Calculated properties

With rev-vdW-DF2, we obtain for LuGe2 (Cmmm) (-1% biaxial strain in the (100) plane) (remark: doubtful: the cell isn't fully relaxed) a volume per atom of 20.0 Å^3/atom. Calculations on Mo2N5Zr3 (R-3m, no. 166) (-1% (0001) biaxial strain) with PET-MAD-S 1.6 (machine-learned potential) yield a volume per atom of 11.2 Å^3/atom. With LDA, we obtain for SnSi2Ge3 (Imm2) (-3% uniaxial strain along [010]) a volume per atom of 22.5 Å^3/atom. Calculations on InGa2N3 (Cm) (-2% biaxial strain in the (100) plane) with GFN1-xTB (tight binding) yield a volume per atom of 13.9 Å^3/atom. Calculations on Ge7Si (P3m1, no. 156) (+1% (0001) biaxial strain) with GFN1-xTB (tight binding) yield a volume per atom of 24.4 Å^3/atom. Calculations on wurtzite AlSb with r²SCAN yield a volume per atom of 29.5 Å^3/atom. In experiments on AlSb (F-43m), the volume is 28.86 Å³/atom (diffraction). With GGA-PBE, we obtain for Hf2Mo (P-3m1, no. 164) (1 GPa) a volume per atom of 20.3 Å^3/atom. With GGA-PBE, we obtain for Ba2O6SnTi (Pmm2, no. 25) a volume per atom of 14.1 Å^3/atom. Calculations on CaIn2O6Zr (R32, no. 155) with GGA-PBE yield a volume per atom of 13.5 Å^3/atom. With revTPSS, we obtain for Al2O3 (R3m, no. 160) (-0.75% (0001) biaxial strain) a volume per atom of 9.1 Å^3/atom. In experiments on unstrained Al2O3 (R-3c), the volume is 8.50 Å³/atom (diffraction). Calculations on AgAl3 (Cmmm, no. 65) with GGA-PBE yield a volume per atom of 16.8 Å^3/atom. Calculations on Mo3S3Se5W (P3m1, no. 156) with PBE+D3(BJ) yield a volume per atom of 18.8 Å^3/atom. Calculations on Ga5InN6 (P3m1, no. 156) (+1% (0001) biaxial strain) with GFN1-xTB (tight binding) yield a volume per atom of 13.8 Å^3/atom. Calculations on BiLaLi2S4 (C2/m, no. 12) with vdW-DF yield a volume per atom of 23.7 Å^3/atom. Calculations on Cl4LiN4Zr4 (R-3m, no. 166) (+0.75% (0001) biaxial strain) with PBE+D3(BJ) yield a volume per atom of 16.7 Å^3/atom. With MACE-MPA-0 (machine-learned potential), we obtain for In3Ru (P4_2/mnm, no. 136) (+1.2% (001) biaxial strain) a volume per atom of 23.0 Å^3/atom. Calculations on In5C3N (P63mc) with GGA-PBEsol yield a volume per atom of 16.5 Å^3/atom. With PET-MAD-S 1.6 (machine-learned potential), we obtain for bcc W a volume per atom of 15.9 Å^3/atom. When W (Im-3m) is measured, the volume is 15.85 Å³/atom (diffraction). With PBE+U, we obtain for FeNiSiO4 (Pnma) a volume per atom of 11.0 Å^3/atom. With GFN1-xTB (tight binding), we obtain for WZ InP (+2% (0001) biaxial strain) a volume per atom of 27.4 Å^3/atom. When unstrained InP (F-43m) is measured, the volume is 25.27 Å³/atom (diffraction). Calculations on CdPb6Se8Zn (P2/m, no. 10) (-1.5% (001) biaxial strain) with PET-OMAD-S (machine-learned potential) yield a volume per atom of 25.8 Å^3/atom. Calculations on CdMgCl4 (C2/m) with BLYP+D3 yield a volume per atom of 23.7 Å^3/atom. Calculations on hcp Ag with GFN1-xTB (tight binding) yield a volume per atom of 18.9 Å^3/atom. As measured, it has a volume of 17.81 Å³/atom (diffraction). Calculations on aragonite-type BLaO3 with GGA-PBEsol yield a volume per atom of 12.1 Å^3/atom. In the lab, BLaO3 (Pnma) shows a volume of 12.39 Å³/atom (296 K, diffraction).